trigonal strontium silver selenide SrAg2Se2 [P-3m1] | vdW-DF2 | harmonic average of the effective mass of holes over crystal directions: 0.180 m0 | Hill-averaged shear modulus G_H: 12.93 GPa | Hill Young's modulus E_H: 35.08 GPa | elastic stiffness coefficient c11: 64.14 GPa | elastic stiffness coefficient c12: 29.44 GPa
Cu4SnSiS6 [Cm], -2.4% biaxial strain in the (001) plane | HSE06 | theoretical minimum direct band gap: 1.535 eV | total energy per atom referenced to zero strain: 9.649 meV atom⁻¹ | average in-plane normal stress (+ tensile, − compressive): -3.457 GPa; vs experiment: unstrained Cu2Sn0.5Si0.5S3 (alloy, Cc): band gap 1.4 eV